Crystal, Symmetry, System, Method, Remark, Result, experiment
TaNb3Co8, P-4m2, "-3% biaxial strain in the (001) plane, other dimensions held", MACE-MPA-0 (machine-learned potential), -, "energy relative to the unstrained cell 41.27 meV/atom; mean in-plane stress, positive in tension -18.86 GPa", -
HgPbSe2, P3m1, -, WC, -, volume 33.4 Å³ per atom, -
ordered K0.4Na0.6Cl, I4/mmm, -, r2SCAN, -, lowest optical phonon at the zone centre (negative if imaginary) 42.69 cm⁻¹; mean electronic relative permittivity 2.333; long-wavelength refractive index (mean over directions) 1.528; birefringence (extraordinary less ordinary index) -0.007, -
V3GeSe8, -, "2D slab, +4.8% in-plane biaxial strain", revPBE, -, density of states within about 0.2 eV of the Fermi level 0.645 states/eV per atom; spin polarisation near the Fermi level 23.42 %; largest spin moment on one atom 0.949 μB, -
1T-titanium disulfide, -, -, rev-vdW-DF2, without LO-TO splitting, highest zone-center phonon 372 cm⁻¹, -
ScVZn2, P4/mmm, strained +3.6% in shear between [100] and [001], PBEsol, -, magnetic moment 0.39 μB per atom, -
Sr2ZrTiO6, P4mm, -, PBEsol, without LO-TO splitting, highest zone-center phonon 786 cm⁻¹, -
GaAl5P6, Pmm2, -, PBE, -, calculated smallest direct gap 1.570 eV, -
ordered Si0.5Ge0.5, P3m1, "+1.6% biaxial strain in (0001), no Poisson relaxation", PET-OMAD-S (machine-learned potential), -, lowest optical phonon at the zone centre (negative if imaginary) 55.97 cm⁻¹, -
ordered WS0.5Se1.5, -, "2D slab, uniaxial strain εyy = +1.6%, y in-plane and ⊥ shortest lattice vector", PBEsol, doubtful, ionization energy 5.45 eV, -
Mo3ReS8, Imm2, "-1.5% biaxial strain in (010), no Poisson relaxation", PBE+D3(BJ), -, mean distance to the nearest neighbour 2.386 Å; shortest distance from Re to its first shell of neighbours 2.371 Å; longest distance from Re to its first shell of neighbours 2.398 Å, -
FeCd13, C2/m, -, PBEsol, -, magnetic moment 0.12 μB per atom, -
CaMn4O8, R-3m, -, PBE, -, density of states within about 0.4 eV of the Fermi level 0.410 states/eV per atom; spin polarisation near the Fermi level -95.38 %; largest spin moment on one atom 2.156 μB, -
MnOTe, Imm2, -, PBEsol, -, magnetic moment 0.00 μB per atom, -
Hf2ZrTiO8, P2, uniaxially strained by -0.8% along [001], PBEsol, -, electron effective mass 0.82 electron masses, -
PtNi3Ge4, Pm, -, RPBE, doubtful: it includes the strain energy of another functional's geometry, formation energy -0.29 eV per atom, -
Ge2TeSe, R3m, -3% biaxial strain in the (0001) plane, CHGNet 0.3.0 (machine-learned potential), -, volume 25.2 Å³ per atom, -
In2Al3Sb2As3, R3m, -, MACE-MPA-0 (machine-learned potential), -, elastic constant C44 19.72 GPa; Poisson's ratio (Hill average) 0.315; Vickers hardness (empirical estimate) 3.392 GPa; longitudinal speed of sound in a polycrystal 4.253 km/s; transverse speed of sound in a polycrystal 2.208 km/s; elastic Debye temperature 242.1 K, -
TaSiC2, P6_3mc, strained +5.4% in shear between [1-100] and [11-20], PBEsol, -, density of states within about 0.2 eV of the Fermi level 0.363 states/eV per atom; energy relative to the unstrained cell 14.72 meV/atom; shear stress 7.190 GPa, -
K2NiF4-type strontium orthostannate, I4/mmm, -, LDA (VWN), -, calculated band gap 2.43 eV, "Sr2SnO4 (Cmce): optical gap = 4.6 eV (roughly, at an unstated temperature, by optical absorption)"
CrNbS2O10, P4, uniaxially strained by +3% along [100], SevenNet-0 (machine-learned potential), "doubtful: the cells may differ in a second way, such as a distortion that only some of them made, so their differences needn't come from the stated change", "energy relative to the unstrained cell 6.092 meV/atom; uniaxial stress, positive in tension 4.356 GPa", -
nickel orthosilicate spinel, -, "collinear AFM, moments changing sign from one (001) plane to the next", PBEsol, -, density 5.389 g/cm³; mean distance to the nearest neighbour 1.774 Å, "Ni2SiO4 (spinel, Fd-3m): density = 5.35 g/cm³ (298 K, X-ray)"
CdTi4P4S, I4/mmm, -, PBEsol, -, formation energy -0.63 eV per atom, -
BaCaGa4O8, Imm2, (001) in-plane biaxial strain of +2%, PBEsol, -, volume 14.2 Å³ per atom, "unstrained BaCaGa4O8 (Imm2): volume = 14.01 Å³/atom (293 K, diffraction)"
SOD-magnesium oxide, -, (001) in-plane biaxial strain of -3%, PBE, -, density 2.354 g/cm³; mean distance to the nearest neighbour 1.954 Å; shortest distance from O to its first shell of neighbours 1.947 Å; longest distance from O to its first shell of neighbours 1.971 Å; strain normal to the (001) plane 1.743 %, "unstrained MgO (rock salt, Fm-3m): density = 3.579 g/cm³ (293 K, bulk density)"
zinc-blende HgSe, F-43m, -0.75% biaxial strain in the (001) plane, PET-OMAD-S (machine-learned potential), -, volume 28.7 Å³ per atom, unstrained HgSe (F-43m): volume = 28.07 Å³/atom (diffraction)
SnP, I4mm, -, PBEsol, -, density of states within about 0.2 eV of the Fermi level 0.261 states/eV per atom; mean Fermi velocity 13.09 10⁵ m/s, -
ordered Ta0.75Nb0.25C, I4/mmm, uniaxially strained by -2.25% along [100], BLYP, -, density of states within about 0.2 eV of the Fermi level 0.316 states/eV per atom, -
TaWMo2N4, P3m1, -, PET-MAD-S 1.6 (machine-learned potential), -, elastic constant C44 38.21 GPa, -
WSnS4, P3m1, -, r2SCAN, -, density of states within about 0.2 eV of the Fermi level 0.219 states/eV per atom, -
bismuth tantalate, Cmmm, -, PBEsol, -, calculated band gap 1.69 eV, BiTaO4 (phase not stated): band gap = 2.7 eV
Ti4CN3, P4/mmm, uniaxially strained by +1% along [001], PBE, -, "density of states within about 0.2 eV of the Fermi level 0.402 states/eV per atom; energy relative to the unstrained cell 1.448 meV/atom; uniaxial stress, positive in tension 4.773 GPa", -